DFT results

DFT (LDA) predicts that a (100) film of CaRuSn (about 9 Å thick (on the ordered crystal's own axes), with Cd for the outermost Ca) (remark: doubtful: a label or description may not fit the structure that was computed) has a workfunction of 4.6 eV.

DFT-PBEsol gives a neutral La monovacancy in MgLa2YN in P4/mmm (30-atom supercell) a near-Fermi-level density of states (DOS, window half-width ≈ 0.4 eV) of 0.838 states/eV per atom.

SOGGA gives a (110)-oriented surface of Ti2Nb2CN3 in P4/mmm (slab thickness = 10.8 Å) a workfunction of 3.1 eV.

r2SCAN+rVV10 predicts that MnSeTe in P3m1 has a mean atomic volume of 24 Å^3/atom.

DFT-PBEsol predicts that a neutral Ru vacancy (next to 2 Al and 6 Ti) in Ti2Ru3RhAl2 in Pmm2 (32-atom cell) has a near-Fermi-level density of states (DOS, window half-width ≈ 0.4 eV) of 0.416 states/eV per atom.

DFT-r2SCAN gives Tl3InTe2 in Cm (remark: doubtful: it includes the strain energy of another functional's geometry) an alloy formation enthalpy from the P63/mmc parent compounds In2Te and Tl2Te of 2.783 meV/atom.

r2SCAN+SOC predicts that the (10-10) surface of Mg3Ru2PtSn3 in P-62m (19.4 Å film) has a theoretical VBM–CBM gap of 0.0 eV.

DFT-HSE06 gives a (010)-oriented surface of CaYO2Cl in C2/m (slab thickness = 3.9 Å) a surface energy per unit area of 0.7 J m⁻².

r2SCAN+rVV10 predicts that C-type Y2O3 has a formation energy of -3.9 eV atom⁻¹. In the lab, Y2O3 (Ia-3) shows a formation enthalpy of -1905 kJ/mol (C-type).

mTASK predicts that a neutral Ir monovacancy in IrNi3Si4 in R3 (32-atom supercell) has a near-Fermi-level density of states (DOS, window half-width ≈ 0.4 eV) of 0.281 states/eV per atom.

PET-OMat-S (machine-learned potential) gives a (10-10)-oriented surface of Y3Ag2Al in P-3m1 (slab thickness = 13.1 Å) a surface energy per unit area of 1.0 J m⁻².

HISS predicts that the (001) surface of Pb2O3 in P21/c (3.6 Å film) has an ionization potential (IP) of 6.5 eV.

DFT-r2SCAN gives Ag on the Ga site in WZ GaAs (on 1 of 18 sublattice sites) (remark: doubtful) a ΔE_sub of 2.3 eV.

r2SCAN+rVV10 predicts that La6NiSn2 in Fm-3m has a formation energy of -0.5 eV atom⁻¹.

DFT-HSE06 predicts that rock-salt YS has a near-Fermi-level density of states (DOS, window half-width ≈ 0.2 eV) of 0.406 states/eV per atom and a ⟨vF⟩ of 9.687 10⁵ m/s.

DFT-r2SCAN gives WSSe in Pmma (remark: doubtful: it includes the strain energy of another functional's geometry) a formation energy of -0.7 eV atom⁻¹.

PET-OMAD-S+D3(BJ) (machine-learned potential) predicts that ordered In0.5Ga0.5S in P6_3mc has a minimum optical phonon frequency ω_min at the Γ point (imaginary modes negative) of 25.35 1/cm.

HSEsol gives the (10-10) surface of CdZn2S2Se in P63mc (3.4 Å film) (remark: doubtful: it includes the strain energy of another functional's geometry) a surface energy per unit area of 0.3 J m⁻².

rev-vdW-DF2 predicts that the (11-20) surface of MoRuGe in P-6m2 (10.5 Å film) has a workfunction of 4.8 eV.

DFT-r2SCAN gives a (010)-oriented surface of α-Rb2Te in Pnma (slab thickness = 11.0 Å) a surface energy per unit area of 0.2 J m⁻².

DFT-r2SCAN gives Mg2NH in Fd-3m an absorption edge at α = 10 μm⁻¹ of 3.458 eV, a R(589 nm) of 17.06 %, a refractive index n (λ = 589 nm) of 2.404, an imaginary part of the refractive index at 589 nm of 0.085, a refractive index n (λ = 193 nm) of 1.852 and an imaginary part of the refractive index at 193 nm of 1.485.

PET-MAD-S 1.6+D3(BJ) (machine-learned potential) gives the (010) surface of K2AgVS4 in Fddd (6.4 Å film) a surface energy per unit area of 0.4 J m⁻².

DFT-r2SCAN gives SmTl in Pm-3m a mean atomic volume of 30 Å^3/atom. Measurements on SmTl (Pm-3m) find a volume of 28.09 Å³/atom (diffraction).

DFT-PBEsol predicts that a (100)-oriented surface of MoMn2B4 in Immm (slab thickness = 6.0 Å) has a workfunction of 5.0 eV.

DFT-r2SCAN predicts that P on the S site in CuBSSe in Cc (on 1 of 10 sublattice sites) has a theoretical largest eigenvalue gap in the neighborhood of the Fermi level of 1.525 eV and a theoretical energy gap between occupied and unoccupied states of 0.000 eV.

GAM predicts that a neutral Pd monovacancy (13-fold site) in MgPd5Zn2 in I4/mmm (32-atom supercell) has a near-Fermi-level density of states (DOS, window half-width ≈ 0.4 eV) of 0.255 states/eV per atom.

DFT-r2SCAN predicts that Cl on the O site (site 3 of 4) in Ruddlesden–Popper Ca3Mn2O7 in Cmc2_1 (on 1 of 28 sublattice sites) (remark: not the ground state) has a cell length a of 19.11 angstrom, a cell parameter along the b axis of 5.365 angstrom, a cell parameter along the c axis of 5.374 angstrom, a mean dopant–neighbour distance over the 2 closest atoms of 2.226 angstrom and an atomic volume change ΔΩ/Ω0 of 3.755 %.

HISS predicts that a neutral Si monovacancy (site 2 of 2) in ordered Sn0.2Ge0.6Si0.2 in Cm (30-atom supercell) has a near-Fermi-level density of states (DOS, window half-width ≈ 0.4 eV) of 0.162 states/eV per atom.

DFT-HSE06 gives a (110)-oriented surface of Co4CuGa5 in P4/mmm (slab thickness = 4.0 Å) (remark: doubtful: it includes the strain energy of another functional's geometry) a surface energy per unit area of 0.7 J m⁻².

DFT-HSE06 gives a (10-11)-oriented surface of LaAg8Te6 in R-3 (slab thickness = 12.6 Å) a theoretical VBM–CBM gap of 0.0 eV.

HISS predicts that HfTaSb2 in P2_1 has a theoretical VBM–CBM gap of 0.0 eV.

vdW-DF-cx predicts that a (101)-oriented surface of Fe2CoPd3 in P4/mmm (slab thickness = 10.3 Å) has a workfunction of 4.3 eV.